SnGe$_{3}$Si$_{8}$ (#5)
functional: LDA
remark: doubtful: it relaxed to a cell whose proportions differ from the given one's by over 8%
average volume per atom: 21.3 Å³/atom

silver copper oxide AgCuO$_{4}$ (#74)
functional: SevenNet-l3i5 (machine-learned potential)
remark: doubtful: it relaxed to a cell whose proportions differ from the given one's by over 8%
average volume per atom: 13.9 Å³/atom

W$_{3}$TeS$_{5}$ (#8)
functional: rev-vdW-DF2
average volume per atom: 19.4 Å³/atom

GeTiN$_{2}$O (#4)
functional: PBEsol
average volume per atom: 15.4 Å³/atom

LaScBiAlO$_{6}$ (#146)
functional: SevenNet-0 (machine-learned potential)
average volume per atom: 13.4 Å³/atom

tungsten molybdenum silicide W$_{2}$MoSi$_{6}$ (#69)
functional: r2SCAN
average volume per atom: 13.4 Å³/atom

InGaN2 (P-4m2)
functional: PBE
average volume per atom: 14.1 Å³/atom

HfZrSi$_{2}$SeS (#99)
functional: PET-OMAD-S (machine-learned potential)
average volume per atom: 17.1 Å³/atom

Fe-Ni compound Fe$_{2}$Ni$_{3}$ (#12)
functional: EAM (force field)
average volume per atom: 10.6 Å³/atom

orthorhombic GeS (Pnma)
functional: LDA
average volume per atom: 19.0 Å³/atom
experiment: volume 20.48 Å³/atom (diffraction)

tungsten molybdenum carbide WMoC$_{2}$ (#164)
functional: PET-OMat-S (machine-learned potential)
average volume per atom: 10.6 Å³/atom

W$_{4}$S$_{5}$Te$_{3}$ (#8)
functional: PBE+D3(BJ)
average volume per atom: 20.1 Å³/atom

molybdenum cobalt nickel silicide MoCoNiSi$_{3}$ (#160)
functional: PET-OMat-S (machine-learned potential)
average volume per atom: 13.7 Å³/atom

gallium aluminum nitride Ga$_{4}$AlN$_{5}$ (#82)
functional: PET-MAD-S 1.6 (machine-learned potential)
average volume per atom: 11.2 Å³/atom

Ge$_{4}$Te$_{3}$Se (#160)
functional: PET-OMAD-S (machine-learned potential)
average volume per atom: 25.5 Å³/atom

Pd-Ag compound PdAg$_{3}$ (#58)
functional: PBE
average volume per atom: 17.1 Å³/atom

barium niobium oxide BaNb$_{3}$O$_{6}$ (#160)
functional: PBEsol
remark: doubtful: this method may have relaxed the cell to another structure than the given one
average volume per atom: 12.2 Å³/atom
experiment: volume 13.19 Å³/atom (diffraction)

Mg4TeSSe2 (I-42m)
functional: PBE+D3(BJ)
average volume per atom: 26.4 Å³/atom

molybdenum tetraboride (#71)
functional: PET-OMat-S (machine-learned potential)
average volume per atom: 8.6 Å³/atom

trilithium nitride (#191)
functional: PBEsol
average volume per atom: 10.8 Å³/atom
experiment: volume 11.36 Å³/atom (diffraction)

Fe2PtNi9 (Cmmm)
functional: PBEsol
average volume per atom: 11.0 Å³/atom

Co-Fe compound CoFe (#221)
functional: PET-OMat-S (machine-learned potential)
average volume per atom: 11.5 Å³/atom
experiment: volume 11.66 Å³/atom (diffraction)

Ga$_{4}$P$_{3}$N (#156)
functional: PBE
average volume per atom: 18.5 Å³/atom

MgZnHf2O6 (R3)
functional: SevenNet-l3i5 (machine-learned potential)
average volume per atom: 11.8 Å³/atom